Task: estimate the PBEsol result for B2NP [No. 160] (biaxially strained by -0.8% in the (11-20) plane).
Answer: lowest zone-centre optic mode frequency (negative when imaginary) 285.9 cm^-1

Q: What does r²SCAN+D3(BJ) give for Mg3H4O5 [P-3m1] (+2% uniaxial strain along [1-100])?
A: The me* is 0.45 m_0.

Q: What does PBE+D3(BJ) give for TaSnSe4 [No. 187]?
A: The calculated density is 7.483 g/cm3, the ⟨dNN⟩ is 2.675 Å, the unit-cell parameter a is 3.581 Å, the c-axis length is 12.30 Å and the mean bond length between the Sn site and its 6 nearest neighbours is 2.722 Å.

Task: estimate the GW (G₀W₀@PBE) result for hexagonal K3Sb.
Answer: calculated band gap 0.8 eV
Experimentally, it has a band gap of 1.1 eV (α).

Task: estimate the PBEsol result for NbH [No. 139] (under biaxial strain of +1.5% in the (001) plane, other dimensions fixed) (remark: without LO-TO splitting).
Answer: maximum zone-center phonon frequency (no LO-TO splitting) 1683 cm^-1

Q: What does RPBE give for Sc5GaN6 [P2/m]?
A: The calculated direct band gap is 0.416 eV.

Task: estimate the SevenNet-l3i5 (machine-learned potential) result for Hf4CrCN4 [No. 160].
Answer: c44 68.24 GPa, Voigt-Reuss-Hill Poisson ratio ν_VRH 0.361, polycrystalline longitudinal elastic wave velocity vl 5.186 km/s, aggregate shear-wave velocity VS 2.417 km/s and Debye temperature from elastic constants 360.4 K

Task: estimate the Stillinger-Weber (force field) result for zincblende GaN (biaxially strained by -1.2% in the (001) plane).
Answer: volume per atom 11 A^3/atom
Experiment gives unstrained GaN (P63mc) a volume of 11.52 Å³/atom (diffraction).

Task: estimate the PBE result for ZrTiO4 [Cmmm] (on the lattice of GeTiO4).
Answer: calculated direct band gap 2.592 eV
In experiments on unstrained ZrTiO4 (alloy, Pbcn), the band gap is 3.65 eV (diffuse reflectance at room temperature).

Task: estimate the PBEsol result for Ni6AuCu2Sn3 [No. 71] (biaxially strained by +2% in the (100) plane).
Answer: N(E) within ~0.4 eV of EF 0.550 states/eV per atom, E_strained − E_unstrained 7.419 meV per atom and average in-plane normal stress (+ tensile, − compressive) 4.220 GPa

Q: What does GFN1-xTB (tight binding) give for ordered GaP0.25As0.75 [No. 38] (cell parameters taken from In4PAs3)?
A: The bulk modulus B is 26 GPa.

Q: What does PET-OMat-S (machine-learned potential) give for Zn3SO2 [No. 36] (biaxially strained by +1% in the (001) plane)?
A: The volume per atom is 15 A^3/atom.

Q: What does MS2 give for CuGaAsCl [No. 24]?
A: The me* is 0.10 m_0.

Q: What does LDA+U give for CuCrP2S6 [No. 5]?
A: The net magnetic moment μ is 0.3 Bohr magnetons per atom.

Task: estimate the BLYP result for Ba2SnPbO6 [No. 123] (remark: doubtful).
Answer: N(E) within ~0.2 eV of EF 0.197 states/eV per atom

Q: What does LDA give for HfZr2VS8 [No. 156]?
A: The net magnetic moment μ is 0.1 Bohr magnetons per atom.